Simulation summary

CdHgS2 in P-4m2 by GGA-PBE (remark: without LO-TO splitting) → highest-frequency Γ mode without LO–TO splitting 271 cm⁻¹
ordered In0.5Ga0.5N in P3m1 by PET-OMAD-S (machine-learned potential) (remark: without LO-TO splitting) → highest-frequency Γ mode without LO–TO splitting 640 cm⁻¹
Na6SbBi in P-6m2, +2% uniaxial strain along [0001] by PET-MAD-S 1.6 (machine-learned potential) (remark: without LO-TO splitting) → highest-frequency Γ mode without LO–TO splitting 189 cm⁻¹
CuPt-ordered In0.5Ga0.5As in R3m, -1.5% (0001) biaxial strain, out-of-plane dimension fixed by PET-OMAD-S (machine-learned potential) (remark: without LO-TO splitting) → highest-frequency Γ mode without LO–TO splitting 248 cm⁻¹
InGaNAs in P3m1 by PBE+D3 (remark: without LO-TO splitting) → highest-frequency Γ mode without LO–TO splitting 536 cm⁻¹
KAuSeO6 in P312 by GGA-PBE (remark: without LO-TO splitting) → highest-frequency Γ mode without LO–TO splitting 636 cm⁻¹
Ti-Ru-Ir-Al compound TiRuIrAl in P4mm, uniaxially strained by -1.5% along [001] by PET-MAD-S 1.6 (machine-learned potential) (remark: without LO-TO splitting) → highest-frequency Γ mode without LO–TO splitting 433 cm⁻¹
Mg3SSeTe in P3m1 by PW91 (remark: without LO-TO splitting) → highest-frequency Γ mode without LO–TO splitting 345 cm⁻¹
ordered Mg0.875Zn0.125O in P2/m by GGA-PBE (remark: without LO-TO splitting) → highest-frequency Γ mode without LO–TO splitting 644 cm⁻¹
Li-Mg compound LiMg7 in P-6m2, under biaxial strain of -0.5% in the (0001) plane by GGA-PBEsol (remark: without LO-TO splitting) → highest-frequency Γ mode without LO–TO splitting 285 cm⁻¹
BaMgTi2O6 in R3m by SevenNet-l3i5+D3(BJ) (machine-learned potential) (remark: without LO-TO splitting) → highest-frequency Γ mode without LO–TO splitting 815 cm⁻¹
wurtzite AlSb by r²SCAN (remark: without LO-TO splitting) → highest-frequency Γ mode without LO–TO splitting 323 cm⁻¹; vs expt.: AlSb (F-43m): highest zone-centre phonon = 319 cm⁻¹ (infrared reststrahlen reflectivity)
zinc-blende HgSe in F-43m, +2.4% (001) biaxial strain, out-of-plane dimension fixed by r²SCAN (remark: without LO-TO splitting) → highest-frequency Γ mode without LO–TO splitting 102 cm⁻¹; vs expt.: unstrained HgSe (F-43m): highest zone-centre phonon = 132 cm⁻¹ (far-infrared reflectivity)
Sr2YRuO6 (strontium yttrium ruthenium oxide) in R-3 by MACE-MPA-0 (machine-learned potential) (remark: without LO-TO splitting) → highest-frequency Γ mode without LO–TO splitting 729 cm⁻¹
1T-PtTe2 by PBE+D3(BJ) (remark: without LO-TO splitting) → highest-frequency Γ mode without LO–TO splitting 170 cm⁻¹
PbVNAs in P3m1 by PET-OMat-S (machine-learned potential) (remark: without LO-TO splitting) → highest-frequency Γ mode without LO–TO splitting 553 cm⁻¹
ordered Hg0.5Mg0.5Se in P3m1 by PET-OMat-S (machine-learned potential) (remark: without LO-TO splitting) → highest-frequency Γ mode without LO–TO splitting 257 cm⁻¹
InSb (indium antimonide), nanosheet by PET-MAD-S 1.6 (machine-learned potential) (remark: without LO-TO splitting) → highest-frequency Γ mode without LO–TO splitting 163 cm⁻¹
In-Sn compound In2Sn5 in C2/m by GGA-PBE (remark: without LO-TO splitting) → highest-frequency Γ mode without LO–TO splitting 96 cm⁻¹
GaAl2P3 in P3m1, -0.8% biaxial strain in the (0001) plane by LDA (remark: without LO-TO splitting) → highest-frequency Γ mode without LO–TO splitting 451 cm⁻¹
NbMoN2 (niobium molybdenum nitride) in Pmm2 by SevenNet-0 (machine-learned potential) (remark: without LO-TO splitting) → highest-frequency Γ mode without LO–TO splitting 507 cm⁻¹
PbSnZr2O6 (lead tin zirconium oxide) in P4/mmm by MACE-MPA-0 (machine-learned potential) (remark: without LO-TO splitting) → highest-frequency Γ mode without LO–TO splitting 736 cm⁻¹
ZnFeO2 (zinc iron oxide) in P4/mmm by MACE-MPA-0 (machine-learned potential) (remark: without LO-TO splitting) → highest-frequency Γ mode without LO–TO splitting 344 cm⁻¹
Pt-Au-Cd-Zn compound PtAu2CdZn4 in R-3m by MACE-MPA-0 (machine-learned potential) (remark: without LO-TO splitting) → highest-frequency Γ mode without LO–TO splitting 159 cm⁻¹
CsCl-type CaHg in Pm-3m by r²SCAN (remark: without LO-TO splitting) → highest-frequency Γ mode without LO–TO splitting 124 cm⁻¹
Ag4SrP2 (silver strontium phosphide) in R-3m by MACE-MPA-0 (machine-learned potential) (remark: without LO-TO splitting) → highest-frequency Γ mode without LO–TO splitting 209 cm⁻¹
Y-Ga compound YGa2 in P6/mmm, uniaxially strained by -3% along [0001] by GGA-PBEsol (remark: without LO-TO splitting) → highest-frequency Γ mode without LO–TO splitting 268 cm⁻¹
Ir-Pt-Al compound IrPt3Al6 in P3m1 by PET-OMat-S (machine-learned potential) (remark: without LO-TO splitting) → highest-frequency Γ mode without LO–TO splitting 355 cm⁻¹
ideal beta-cristobalite SiO2, +2.4% strain along the [111] axis, no transverse cell relaxation by GGA-PBEsol (remark: without LO-TO splitting) → highest-frequency Γ mode without LO–TO splitting 1154 cm⁻¹; vs expt.: unstrained SiO2 (rutile (stishovite), P42/mnm): highest zone-centre phonon = 967 cm⁻¹ (Raman scattering)
Ag2TaNbO6 (silver tantalum niobium oxide) in R-3 by SevenNet-l3i5 (machine-learned potential) (remark: without LO-TO splitting) → highest-frequency Γ mode without LO–TO splitting 867 cm⁻¹
rock-salt RbBr in Fm-3m, under biaxial strain of +3% in the (110) plane by GGA-PBEsol (remark: without LO-TO splitting) → highest-frequency Γ mode without LO–TO splitting 89 cm⁻¹; vs expt.: RbBr (Fm-3m): highest zone-centre phonon = 88 cm⁻¹ (film, far-infrared transmission)
HfNbO4 (hafnium niobium oxide) in Pc by PET-OMat-S (machine-learned potential) (remark: without LO-TO splitting) → highest-frequency Γ mode without LO–TO splitting 685 cm⁻¹